Calculated properties

When TaCo4Al3 (I4/mmm, #139) is calculated with r2SCAN, the largest atomic magnetic moment is 0.77 μ_B, the saturation magnetization is 0.27 T, the absolute spin polarisation at the Fermi level is 45 % and the min(E_non-FM) − E_FM is 19 meV per magnetic atom.
We ran r2SCAN+rVV10 on Ca4SbAs (I4mm, #107) and found that its largest atomic magnetic moment is 0.06 μ_B, its saturation magnetization is 0.00 T and its min(E_non-FM) − E_FM is 24 meV per magnetic atom.
We ran r2SCAN on GdZr6VO16 (P1, #1) (remark: the magnetic order is undecided) and found that its largest atomic magnetic moment is 6.86 μ_B, its saturation magnetization is 0.29 T and its min(E_non-FM) − E_FM is 0.0 meV per magnetic atom.
When CoNi3Pt8 (P-3m1, #164) is calculated with r2SCAN, the largest atomic magnetic moment is 2.22 μ_B, the saturation magnetization is 0.00 T, the absolute spin polarisation at the Fermi level is 0.00 % and the min(E_non-FM) − E_FM is -26 meV per magnetic atom.
We ran r2SCAN on HfTa2Co2CuInSn2 (Amm2) and found that its largest atomic magnetic moment is 1.34 μ_B, its saturation magnetization is 0.00 T, its absolute spin polarisation at the Fermi level is 0.00 % and its min(E_non-FM) − E_FM is -11 meV per magnetic atom.
In the lab, FeO (Fm-3m) shows an ordered moment of 4.03 μB (for Fe, for the composition Fe₀.₉₉O, at 8 K, by neutron diffraction, on a powder). When FeO (C2/m, #12) is calculated with r2SCAN (remark: the magnetic order is undecided), the largest atomic magnetic moment is 3.41 μ_B, the saturation magnetization is 0.00 T and the min(E_non-FM) − E_FM is -0.4 meV per magnetic atom.
When BaRhSi (P4/nmm, #129) is calculated with r2SCAN (remark: the magnetic order is undecided), the largest atomic magnetic moment is 0.05 μ_B, the saturation magnetization is 0.05 T and the absolute spin polarisation at the Fermi level is 49 %.
We ran r2SCAN on Ti6Pd7Al16 (I4mm) (remark: the magnetic order is undecided) and found that its largest atomic magnetic moment is 0.94 μ_B, its saturation magnetization is 0.07 T, its absolute spin polarisation at the Fermi level is 18 % and its min(E_non-FM) − E_FM is 7 meV per magnetic atom.
We ran r2SCANh on Sc3CrO6 (R-3, #148) (remark: the magnetic order is undecided) and found that its largest atomic magnetic moment is 2.46 μ_B, its saturation magnetization is 0.00 T and its min(E_non-FM) − E_FM is 0.0 meV per magnetic atom.
We ran r2SCAN on NiCu2Au5 (P4/mmm, #123) and found that its largest atomic magnetic moment is 0.68 μ_B, its saturation magnetization is 0.00 T, its absolute spin polarisation at the Fermi level is 0.00 % and its min(E_non-FM) − E_FM is -13 meV per magnetic atom.
When Cs12O3Te2 (P21/m) is calculated with r2SCAN+rVV10 (remark: the magnetic order is undecided), the largest atomic magnetic moment is 0.02 μ_B, the saturation magnetization is 0.02 T and the absolute spin polarisation at the Fermi level is 64 %.
When W8CoAl (Cmmm, #65) is calculated with r2SCAN, the largest atomic magnetic moment is 1.38 μ_B, the saturation magnetization is 0.00 T, the absolute spin polarisation at the Fermi level is 0.00 % and the min(E_non-FM) − E_FM is -39 meV per magnetic atom.
When Chevrel-phase LaMo6Se8 is calculated with r2SCAN (remark: the magnetic order is undecided), the largest atomic magnetic moment is 0.06 μ_B, the saturation magnetization is 0.02 T and the absolute spin polarisation at the Fermi level is 14 %.
When Cu3O2(O2) (P2_1/c, #14) is calculated with r2SCAN+U+rVV10, the largest atomic magnetic moment is 0.63 μ_B, the saturation magnetization is 0.00 T and the min(E_non-FM) − E_FM is -38 meV per magnetic atom.
When LaBi7Fe6(BO3)14 (R-3, #148) is calculated with r2SCAN+U, the largest atomic magnetic moment is 4.05 μ_B, the saturation magnetization is 0.00 T and the min(E_non-FM) − E_FM is -6 meV per magnetic atom.
Experiment gives FeO(OH) (Pnma) an ordered moment of 3.64 μB (for Fe, 64.8 K, neutron powder diffraction). Experiment gives FeO(OH) (goethite, Pnma) a saturation magnetisation of 0.0025 T (weak moment from uncompensated spins at vacancies). We ran r2SCAN+U on FeO(OH) (P-1, #2) and found that its largest atomic magnetic moment is 3.99 μ_B, its saturation magnetization is 0.00 T and its min(E_non-FM) − E_FM is -158 meV per magnetic atom.
When KLiMn2As2 (P4/nmm, #129) is calculated with r2SCAN, the largest atomic magnetic moment is 4.06 μ_B, the saturation magnetization is 0.00 T and the min(E_non-FM) − E_FM is -395 meV per magnetic atom.
When Ag3CuIn2(SO4)6 (P-1, #2) is calculated with r2SCANh (remark: the magnetic order is undecided), the largest atomic magnetic moment is 0.80 μ_B, the saturation magnetization is 0.05 T and the min(E_non-FM) − E_FM is -1 meV per magnetic atom.
We ran r2SCAN on Re2Mn4Fe8Si4Bi5 (Cmmm) and found that its largest atomic magnetic moment is 3.41 μ_B, its saturation magnetization is 1.10 T, its absolute spin polarisation at the Fermi level is 30 % and its min(E_non-FM) − E_FM is 30 meV per magnetic atom.
When MnW5Se12 (P-62m, #189) is calculated with r2SCAN+rVV10 (remark: the magnetic order is undecided), the largest atomic magnetic moment is 2.39 μ_B, the saturation magnetization is 0.03 T, the absolute spin polarisation at the Fermi level is 100 % and the min(E_non-FM) − E_FM is 0.7 meV per magnetic atom.
When MnSc2UHfN5 (Cm, #8) is calculated with r2SCAN, the largest atomic magnetic moment is 3.93 μ_B, the saturation magnetization is 0.00 T, the absolute spin polarisation at the Fermi level is 0.00 % and the min(E_non-FM) − E_FM is -22 meV per magnetic atom.
We ran r2SCAN+U+rVV10 on SrCuO2 (Cmcm, #63) and found that its largest atomic magnetic moment is 0.58 μ_B, its saturation magnetization is 0.00 T and its min(E_non-FM) − E_FM is -159 meV per magnetic atom.
When La2AsO2 (P-3m1) is calculated with r2SCAN (remark: the magnetic order is undecided), the largest atomic magnetic moment is 0.24 μ_B, the saturation magnetization is 0.00 T, the absolute spin polarisation at the Fermi level is 0.00 % and the min(E_non-FM) − E_FM is -1 meV per magnetic atom.
When Y7CmB16 (P6/mmm) is calculated with r2SCAN, the largest atomic magnetic moment is 6.60 μ_B, the saturation magnetization is 0.00 T, the absolute spin polarisation at the Fermi level is 0.00 % and the min(E_non-FM) − E_FM is -16 meV per magnetic atom.